Task: estimate the HSE06 result for Br6 Pd1 Sr1 (#148) (-1% [1-100] uniaxial strain).
Answer: computed bandgap 1.85 eV

Task: estimate the PBEsol result for ZnGeP2 (Aem2) (remark: doubtful: the gap is so narrow that the bands may be crossed or inverted).
Answer: computed bandgap 0.13 eV
Measurements on ZnGeP2 (I-42d) find a band gap of 2.0 eV (single crystal, absorption edge and electroreflectance).

Task: estimate the PBEsol result for ScNiGa (P-62m) (on the lattice of ScPdGa).
Answer: computed bandgap 0.00 eV

Task: estimate the PBEsol+DMFT result for A15 Cr3Si.
Answer: computed bandgap 0.00 eV
Measurements on it find a band gap of 0 eV (A15, metallic, no gap).

Task: estimate the mBJ result for Sn3P4 (P-43m) (-0.8% biaxial strain in the (111) plane).
Answer: computed bandgap 1.27 eV

Q: What does RS-DDH give for Sc4SiGeO10 (I-4m2) (+3% shear strain between [110] and [001])?
A: The computed bandgap is 5.41 eV.

Task: estimate the PBEsol result for Ba4As2S (Fd-3m).
Answer: computed bandgap 0.81 eV

Q: What does LDA give for Co1 Ga1 Ge1 (#129) ((001) in-plane biaxial strain of +2.4%, no out-of-plane cell relaxation)?
A: The computed bandgap is 0.00 eV.

Task: estimate the DD-r2SCANH result for As4 N3 O6 Rb1 (#191) (same cell size and shape as KAs4N3O6).
Answer: computed bandgap 5.47 eV

Task: estimate the PBEsol result for Br1 O6 Rh1 Sr1 (#149) (remark: doubtful: two programs disagree under PBEsol).
Answer: computed bandgap 0.45 eV

Q: What does GW (G0W0@r2SCAN) give for Ag2 S3 Se1 Sn1 Sr1 (#3)?
A: The computed bandgap is 1.11 eV.

Task: estimate the vdW-DF2 result for Cu3 Se4 Ta1 (#121).
Answer: computed bandgap 0.43 eV
In experiments on Cu3 Se4 Ta1 (P-43m), the band gap is 2.43 eV (powder, optical absorption).

Q: What does HSE06 give for KPrS2 (R-3m) (+1.6% biaxial strain in the (0001) plane) (remark: doubtful: the run may have ended in a false, metastable or unconverged electronic or spin state)?
A: The computed bandgap is 0.00 eV.

Task: estimate the r2SCAN result for BaSrZr2O6 (Imm2) (+2% uniaxial strain along [100], other dimensions held).
Answer: computed bandgap 3.92 eV

Task: estimate the LDA result for K4CuBr5 (R3m) (remark: doubtful: it relaxed to a cell whose proportions differ from the given one's by over 8%).
Answer: computed bandgap 1.15 eV

Task: estimate the HSE12s result for Fe1 Mn1 O7 Sr3 (#107).
Answer: computed bandgap 0.00 eV

Task: estimate the r2SCAN result for Cs3 F6 Rh1 (#148).
Answer: computed bandgap 2.76 eV

Q: What does PBEsol give for LaMnTiGe2 (I-4m2)?
A: The computed bandgap is 0.00 eV.

Task: estimate the HSE06 result for In2 N4 Sn1 Zn1 (#6).
Answer: computed bandgap 0.67 eV

Q: What does HSEsol give for Os2 S1 Sb2 Te1 (#2) (-2.4% [010] uniaxial strain)?
A: The computed bandgap is 1.28 eV.

Q: What does HLE17 give for S2 Sn1 (#137)?
A: The computed bandgap is 1.10 eV.
When S2 Sn1 (berndtite, P-3m1) is measured, the band gap is 2.1 eV.

Task: estimate the HSE06 result for zinc blende BeS (#216) (under biaxial strain of -1% in the (001) plane).
Answer: computed bandgap 3.96 eV
Experimentally, unstrained BeS (F-43m) has a band gap of 5.5 eV.

Task: estimate the HSEsol result for Nb2MoSe4Te2 (P-6m2).
Answer: computed bandgap 0.00 eV

Task: estimate the r2SCAN result for Cu1 Sb1 Te2 (#11) (same cell size and shape as NbCuTe2).
Answer: computed bandgap 0.00 eV